DFT results

When the orthorhombic Mg2Cd2ZnS5(100) surface [Imm2] (4.0 Å film) is calculated with PBEsol, the ionization potential is 6.15 eV.
When O substituting for N (next to 5 Ti and 1 Zr) in HfZr3Ti4N4 [Pm] (1 in 8) is calculated with r2SCAN+SOC, the density of states within about 0.4 eV of the Fermi level is 0.475 states/eV per atom.
When the (11-20) surface of Ti4SiC2Sb [P-6m2] (6.2 Å film) is calculated with r2SCAN+SOC, the density of states within about 0.2 eV of the Fermi level is 0.560 states/eV per atom.
When a two-dimensional (2D) nanosheet of LaTlI is calculated with HSE06, the ionization potential is 4.23 eV.
When a (11-20) film of Mg3Pd (about 12 Å thick, with Li for the outermost Mg) is calculated with r2SCAN, the calculated band gap is 0.00 eV.
When a (100) film of Pt4Ni5 (about 8 Å thick ({110} on the underlying cubic axes), with Fe for the outermost Ni) is calculated with HSE06 (remark: doubtful: the cells may be in different spin or electronic states, so their differences needn't come from the stated change), the work function is 4.11 eV.
We ran r2SCAN+rVV10 on a neutral Rh vacancy (site 3 of 4) in Mn2Rh9Cu [P4/mmm] (48-atom cell) (remark: doubtful) and found that its net spin moment of the cell is 26.38 μB.
When the monoclinic RuRh2Pt6(010) surface [C2/m] (5.8 Å film) is calculated with r2SCAN, the surface energy is 2.32 J/m².
We ran PET-OMat-S (machine-learned potential) on P on the Te site (next to 3 Ag and 3 Sb) in rhombohedral Ag4GeSb3Te8 [R-3m] (1 in 16) and found that its substitution energy is 0.68 eV.
We ran mBEEF on ScZrTe [P4/nmm] (remark: doubtful: it includes the strain energy of another functional's geometry) and found that its formation energy is -0.82 eV per atom.
We ran PBEsol on orthorhombic BeHg3Te2S2 [Amm2] (remark: doubtful: the cell and its end members may not have kept one structure) and found that its energy of mixing from BeHg3Te4 and BeHg3S4 in the Amm2 structure is 49.76 meV/atom.
We ran HSE06 on monoclinic CaZnAl [C2/m] and found that its density of states within about 0.4 eV of the Fermi level is 0.401 states/eV per atom.
When Sb on the P site (site 2 of 3) in monoclinic GaAlNP [Cm] (1 in 9) is calculated with SOGGA11 (remark: doubtful: it includes the strain energy of another functional's geometry), the substitution energy is 2.74 eV.
We ran LDA on a neutral Li vacancy defect in tetragonal Li2HgSiSe4 [I-42m] (32-atom cell) (remark: doubtful) and found that its net spin moment of the cell is 0.003 μB and its largest spin moment on one atom is 0.000 μB.
We ran rVV10 on a two-dimensional (2D) nanosheet of monoclinic Hf4TiSSe9 [Cm] (1 layer) and found that its formation energy is -1.17 eV per atom.
When W on the Nb site in orthorhombic La3NbO7 [C2221] (1 in 4) is calculated with GAM, the net spin moment of the cell is 1 μB and the largest spin moment on one atom is 0.621 μB.
When the (100) surface of Sr2CoOsO6 [I4/m] (5.5 Å film) is calculated with HSE06 (remark: doubtful: the cells may be in different spin or electronic states, so their differences needn't come from the stated change), the net magnetic moment is 0.30 μB per atom.
When monoclinic Ca4IrZn [C2/c] is calculated with GAM, the density of states within about 0.4 eV of the Fermi level is 0.598 states/eV per atom.
We ran r2SCAN on Zn on the Ga site (4-fold site) in orthorhombic Y2Ir4NiGa3 [C222] (1 in 9) and found that its lattice constant a is 5.711 Å, its lattice constant b is 5.705 Å, its lattice constant c is 10.64 Å, its mean distance from the doped site to its 4 nearest neighbours is 2.514 Å and its change in volume per atom is -0.299 %.
When Br on the I site in a sheet of NbO2I (12.5% Br) is calculated with HSE06 (remark: doubtful), the electron affinity is 4.48 eV.
When monoclinic Cu2ZnGeTe3Se [Cm] is calculated with PBEsol, the formation energy is -0.19 eV per atom.
We ran PBEsol on the orthorhombic In5PAs2Sb2(100) surface [Imm2] (6.6 Å film) and found that its surface energy is 0.54 J/m².
We ran r2SCAN on hexagonal UReB3 [P63/mmc] and found that its lattice constant a is 5.061 Å and its lattice constant c is 5.097 Å. When UReB3 (P63/mmc) is measured, a = 5.083, c = 5.095 Å (diffraction).
We ran HSE06 on the tetragonal CaScTiPt2(100) surface [I-4m2] (10.9 Å film) and found that its work function is 3.30 eV.